First-principles data

- K6Fe2O5 (Cm): r2SCAN cell volume per atom 19.8 Å^3/atom
- Rb₃PoF (No. 221): PBEsol cell volume per atom 33.9 Å^3/atom
- Ru₃NiAl₄ (No. 65), -0.8% uniaxial strain along [001]: PBEsol cell volume per atom 12.8 Å^3/atom
- TiSn₃S₈ (No. 166), -1% biaxial strain in the (11-20) plane: MACE-MPA-0 (machine-learned potential) cell volume per atom 22.6 Å^3/atom
- tetragonal Sr₂CoOsO₆: MACE-MPA-0 (machine-learned potential) cell volume per atom 12.8 Å^3/atom
- Ni₃Fe (No. 194): PET-OMat-S (machine-learned potential) cell volume per atom 11.0 Å^3/atom; vs experiment: Ni3Fe (Pm-3m): volume 11.14 Å³/atom (diffraction)
- MoP₂ (No. 12): PET-OMat-S (machine-learned potential) cell volume per atom 14.7 Å^3/atom
- Ti₂VSi₃ (No. 38), +0.5% biaxial strain in the (010) plane: r2SCAN cell volume per atom 14.0 Å^3/atom
- ordered AgGaSe₁.₅S₀.₅ (No. 42): PBEsol cell volume per atom 20.1 Å^3/atom
- ordered In₁.₅Ga₁.₅NAs₂ (No. 156): r2SCAN cell volume per atom 21.1 Å^3/atom
- W3Pd2 (I4/mmm), +2% biaxial strain in the (110) plane: PBEsol cell volume per atom 15.2 Å^3/atom
- RaSrSTe (No. 10), Pm order with 67% unlike pairs: HSE06 cell volume per atom 37.2 Å^3/atom
- InAl4P4N (Imm2): SOGGA11 cell volume per atom 19.1 Å^3/atom
- ferroelectric orthorhombic ZrO₂, +1.5% biaxial strain in the (010) plane: rigid-ion Morse (force field) cell volume per atom 11.6 Å^3/atom; vs experiment: unstrained ZrO2 (Pca21): volume 11.28 Å³/atom (diffraction)
- Cs₂MnF₄ (No. 139): PBEsol (remark: not the ground state) cell volume per atom 19.4 Å^3/atom
- Nb₃Te (No. 223): HSE06 cell volume per atom 17.9 Å^3/atom
- Na₄BaAs₂ (No. 166), +1% biaxial strain in the (10-10) plane: r2SCAN cell volume per atom 27.3 Å^3/atom
- Ti₄C₃As (No. 166): r2SCAN cell volume per atom 11.8 Å^3/atom
- Ba₆ScPbO₂ (No. 139): PET-OMat-S (machine-learned potential) cell volume per atom 35.0 Å^3/atom
- RuCo₂Ni (No. 8), at 16 GPa: PBEsol cell volume per atom 10.5 Å^3/atom
- Ga₄AlN₂P₃ (No. 160), at 10 GPa: PBEsol cell volume per atom 15.0 Å^3/atom
- In₄SiS₃ (No. 47): PET-OMAD-S (machine-learned potential) cell volume per atom 21.4 Å^3/atom
- HfOSe (P4/nmm), -2.25% biaxial strain in the (110) plane: MACE-MPA-0 (machine-learned potential) cell volume per atom 14.2 Å^3/atom
- scheelite-type YVO₄ (No. 88), +2.4% biaxial strain in the (100) plane: r2SCAN cell volume per atom 12.1 Å^3/atom; vs experiment: unstrained YVO4 (I41/amd): volume 13.28 Å³/atom (diffraction)